{"compound": "tetragonal Ba3V2O7", "space_group": "I4/mmm", "method": "SevenNet-0 (machine-learned potential)", "volume per atom [Å³ per atom]": 14.7}
{"compound": "anatase TiO2", "space_group": "I41/amd", "system": "-1.5% uniaxial strain along [001]", "method": "GFN1-xTB (tight binding)", "remark": "without LO-TO splitting", "highest optical phonon frequency at Γ [1/cm]": 531, "experimental value": "unstrained TiO2 (anatase, I41/amd): highest zone-centre phonon = 639 cm⁻¹ (powder, Raman)"}
{"compound": "cubic SZO", "method": "PBE", "CBM effective mass [m_0]": 0.51}
{"compound": "InAl2AsP2", "space_group": "Cm", "method": "PET-MAD-S 1.6 (machine-learned potential)", "ΔEf [eV/atom]": -0.58}